r²SCAN run on monoclinic TiTaC2 (No. 10), substitutional vanadium on the titanium site (site 2 of 2), substituted fraction x = 1/6 finished: lattice constant a = 5.374 Å, lattice constant b = 3.108 Å, lattice constant c = 7.610 Å, mean distance from the doped site to its 6 nearest neighbours = 2.164 Å, change in volume per atom = -0.909 %
SOGGA run on V3S4 (C2/m), (010) surface, 7.9 Å film (remark: not the ground state; doubtful) finished: net magnetic moment = 0.6 μB/atom
DFT-LDA run on monoclinic Ta3VS10 (No. 6) (remark: doubtful: it includes the strain energy of another functional's geometry) finished: formation energy = -0.7 eV/atom
HSE run on TiV3Pd8 (C2/m) finished: calculated band gap = 0.0 eV
r²SCAN+rVV10 run on monoclinic CaV2O5 (No. 11), substitutional cobalt on the calcium site (Co_Ca), substituted fraction x = 1/4 finished: net spin moment of the cell = 3 μB, largest spin moment on one atom = 2.570 μB
BEEF-vdW run on orthorhombic Y2FeC4 (No. 72), neutral antisite iron on the yttrium sublattice (FeY), simulation box of 28 atoms finished: density of states within about 0.4 eV of the Fermi level = 0.306 states/eV per atom, spin polarisation near the Fermi level = -17.90 %, net spin moment of the cell = 3.07 μB, largest spin moment on one atom = 2.468 μB
r²SCAN run on orthorhombic Pd2In (No. 62), (010) facet, 6.3 Å thick film finished: mean distance to the nearest neighbour = 2.713 Å, distance between the film's outermost nuclei = 4.471 Å, shortest distance between two atoms = 2.680 Å
HSE run on tetragonal Ta4Ir5Zn (No. 123), (101) facet, 11.4 Å thick film finished: calculated band gap = 0.0 eV
HISS+SOC run on SrAgBiSe3 (P21/m), (010) surface, 6.3 Å film finished: electron affinity = 4.1 eV
DFT-LDA run on tetragonal Ti8Ir2AgAu (No. 139) (remark: doubtful: it includes the strain energy of another functional's geometry) finished: energy of mixing from Ti4IrAu and Ti4IrAg in the P4/mmm structure = -3.070 meV/atom
r²SCAN+SOC run on hexagonal HfPo (No. 194), (11-20) facet, 9.3 Å thick film finished: density of states within about 0.4 eV of the Fermi level = 0.566 states/eV per atom
optPBE-vdW run on tetragonal Ta4RhGa (No. 97) finished: calculated band gap = 0.0 eV
r²SCAN run on monoclinic MgGaVS3Se (No. 8) (remark: doubtful) finished: hole mass (harmonic mean over directions) = 2.460 m_e
GGA-PBEsol run on Ta3MoSi2 (Fmm2) finished: elastic Debye temperature = 402.2 K
PBEsol+DMFT run on trigonal Fe6Ga2B (No. 157), substitutional tin on the gallium site (SnGa), substituted fraction x = 1/6 finished: largest lasting moment of a d shell in the paramagnet = 1.896 μB, largest instantaneous moment of a d shell = 2.372 μB
vdW-DF2 run on monoclinic Sr2Co2O5 (No. 8) finished: density of states within about 0.4 eV of the Fermi level = 0.605 states/eV per atom, spin polarisation near the Fermi level = -50.24 %, largest spin moment on one atom = 1.727 μB; vs expt.: SrCoO2.5 (Ima2): ordered moment 3.12 μB (for Co, give or take 0.13, the larger of two, on the octahedral site, at 10 K, by neutron diffraction, on a powder)
r²SCAN run on monoclinic La3Rh4Ga2 (No. 12) finished: density of states within about 0.2 eV of the Fermi level = 0.585 states/eV per atom
GGA-PBEsol run on rhombohedral Mg2Cd3SeTe4 (No. 160), (11-20) facet, 9.0 Å thick film finished: ionization energy = 5.6 eV
GGA-PBEsol run on Sn2Si7C (R3m), (11-20) surface, 5.8 Å film finished: surface energy = 1.1 J/m2
GGA-PBEsol run on WZnAl2 (I-4m2), (100) surface, 5.5 Å film finished: work function = 4.5 eV
PET-OMAD-S (machine-learned potential) run on rhombohedral Cd3Hg2SeTe4 (No. 160) (remark: without LO-TO splitting) finished: highest zone-center phonon frequency = 164 cm-1
r²SCAN run on Ta2Al, (101)-oriented film, with a thickness of about 10 Å finished: density of states within about 0.2 eV of the Fermi level = 0.784 states/eV per atom
HSE06+SOC run on rhombohedral KTlI2 (No. 166), substitutional cadmium on the thallium site (CdTl), substituted fraction x = 1/7 finished: calculated widest gap near the Fermi level = 1.530 eV, calculated gap between filled and empty levels = 1.008 eV, net spin moment of the cell = 0.994 μB, largest spin moment on one atom = 0.348 μB, largest orbital moment on one atom, in size = 0.003 μB
PBEsol+D3(BJ) run on rhombohedral CaMgAu2 (No. 166), (11-20) facet, 9.3 Å thick film (remark: doubtful: it includes the strain energy of another functional's geometry) finished: surface energy = 1.3 J/m2
r²SCAN run on monoclinic Y3Sc2AlN6 (No. 8) finished: formation energy = -1.8 eV/atom
PBEsol+SOC run on trigonal Li3CeSb2 (No. 164), (10-10) facet, 11.8 Å thick film finished: largest spin moment on one atom = 0.882 μB, largest orbital moment on one atom, in size = 0.811 μB
r²SCAN run on rhombohedral RuIr4 (No. 166), (10-11) facet, 4.7 Å thick film finished: calculated band gap = 0.0 eV
DFT-LDA run on orthorhombic Nb14PtSn (No. 65) finished: density of states within about 0.4 eV of the Fermi level = 1.007 states/eV per atom
HSE run on trigonal CoPtCu4 (No. 164), (11-20) facet, 7.8 Å thick film finished: work function = 4.4 eV
r²SCAN+rVV10 run on Sn3Se3S (P21/m), sheet, 2 layers finished: electron affinity = 4.6 eV
PET-MAD-S 1.6 (machine-learned potential) run on Sc3HfSn2C2 (P3m1), (11-20) surface, 6.7 Å film finished: surface energy = 1.8 J/m2
optPBE-vdW run on hexagonal Hf2Zr7 (No. 189), substitutional niobium on the hafnium site (NbHf), substituted fraction x = 1/6 finished: density of states within about 0.4 eV of the Fermi level = 1.226 states/eV per atom